Calculated properties

compound & symmetry & system & theory & remark & result & measured \\
\hline
tetragonal Al$_6$CoRhRu$_4$ & P4mm & biaxial ε$_∥$ = +2.25%, (001) plane & DFT (r2SCAN) & - & cell volume per atom 13.4 A^3/atom & - \\
MgNiTi2O6 & R3 & at 7.5 GPa & vdW-DF-C09 & - & highest spin magnetic moment among all atomic sites 1.482 μB & - \\
tetragonal Pt$_3$Fe & P4/mmm & at 1.5 GPa & SevenNet-0 (machine-learned potential) & - & cell volume per atom 14.5 A^3/atom & Pt3Fe (Pm-3m) at ambient pressure: volume = 14.42 Å³/atom (diffraction) \\
tetragonal CdBe$_3$O$_4$ & I$\bar{4}$2m & - & r2SCAN+rVV10 & - & c$_{33}$ 212.9 GPa; c$_{44}$ 107.9 GPa; Voigt-Reuss-Hill Poisson ratio ν$_{VRH}$ 0.304; longitudinal acoustic velocity (polycrystalline average) 7.799 km s⁻¹; transverse elastic wave velocity in the polycrystal 4.138 km s⁻¹; Debye temperature from elastic wave velocities 670.3 K & - \\
orthorhombic Au$_2$Ag & Cmcm & biaxial ε$_∥$ = -0.5%, (001) plane & PET-MAD-S 1.6 (machine-learned potential) & - & cell volume per atom 17.6 A^3/atom & - \\
TiPtSi2 & Pm & +1% uniaxial strain along [100] & DFT (PBEsol) & - & cell volume per atom 15.2 A^3/atom & - \\
orthorhombic VTiW$_2$S$_8$ & Cmm2 & - & LAK & doubtful: it includes the strain energy of another functional's geometry & formation energy from the elements -0.78 eV/atom & - \\
tetragonal ZrTiCo2P2 & P-4m2 & - & PET-OMat-S+D3(BJ) (machine-learned potential) & - & cell volume per atom 14.0 A^3/atom & - \\
rhombohedral Co$_2$PF & R$\bar{3}$m & at 4 GPa & DFT (PBEsol) & - & cell volume per atom 9.8 A^3/atom & - \\
CuVOSe & Pmm2 & - & TPSS & - & net magnetic moment μ 0.45 Bohr magnetons per atom & - \\
trigonal NbCrN$_2$ & P3m1 & - & DFT (PBE) & - & DOS near E$_F$ (about ±0.2 eV) 0.523 states/eV per atom; average Fermi velocity 3.370 10⁵ m/s; spin polarization around the Fermi energy -5.73 %; highest spin magnetic moment among all atomic sites 1.656 μB & - \\
Sn4S2SeTe & C2/m & +0.5% biaxial strain in the (100) plane & optB88-vdW & - & E$_{strained}$ − E$_{unstrained}$ 0.294 meV atom⁻¹; average in-plane normal stress (+ tensile, − compressive) 0.356 GPa & - \\
phenacite-type Ge$_3$N$_4$ & - & - & DFT (PBEsol) & doubtful: it includes the strain energy of another functional's geometry & formation energy from the elements -0.24 eV/atom & Ge3N4 (phase not stated): formation enthalpy = -15.1 kcal/mol, or -0.0935 eV/atom (298 K) \\
monoclinic TaZrSi$_2$ & P2$_1$/m & - & DFT (PBEsol) & - & DOS near E$_F$ (about ±0.2 eV) 0.459 states/eV per atom & - \\
TiMoSe2Te2 & Pm & - & DFT-LDA & - & DOS near E$_F$ (about ±0.4 eV) 0.631 states/eV per atom & - \\
CuAu-ordered Ga$_{0.5}$In$_{0.5}$P & P$\bar{4}$m2 & - & MACE-MPA-0 (machine-learned potential) & without LO-TO splitting & top zone-centre optical mode 326 cm⁻¹ & Ga0.5In0.5P (alloy, F-43m): highest zone-centre phonon = 372 cm⁻¹ (infrared transmission) \\